- ordered GeS0.5Se0.5 (space group Amm2), at 1 GPa: PBE0@PBE computed band gap 1.64 eV; vs measured: GeS0.5Se0.5 (alloy, Pnma) at ambient pressure: band gap 1.38 eV (polarised absorption and photoreflectance)
- Co2NiSi6 (space group I4/mmm): PBE lowest optical phonon at the zone centre (negative if imaginary) 145.4 cm⁻¹
- ordered Ga0.25Al0.75N (space group P-43m): revPBE computed band gap 3.46 eV; vs measured: Ga0.25Al0.75N (alloy, wurtzite, P63mc): band gap 5.25 eV (film, 300 K, deep-UV photoluminescence)
- NbSe2, sheet: PBE density of states within about 0.2 eV of the Fermi level 0.701 states/eV per atom
- half-Heusler ScPtSb (space group F-43m): SevenNet-l3i5 (machine-learned potential) bulk modulus 99 GPa
- Ni1 Pt1 W2 (space group Pmm2): PET-OMat-S (machine-learned potential) (remark: without LO-TO splitting) highest zone-center phonon 200 cm⁻¹
- Cs2LaYZn2Te6 (space group C2/m), +1% uniaxial strain along [001]: PBE longest distance from Zn to its first shell of neighbours 2.792 Å, mean transverse strain -0.184 %
- Mn1 O3 Zr1 (space group R3c): MACE-MPA-0 (machine-learned potential) (remark: not the ground state) elastic constant C44 55.02 GPa, highest zone-centre vibration of the computed cell 691.4 cm⁻¹, Poisson's ratio (Hill average) 0.341, longitudinal speed of sound in a polycrystal 6.952 km/s, transverse speed of sound in a polycrystal 3.416 km/s, elastic Debye temperature 485.0 K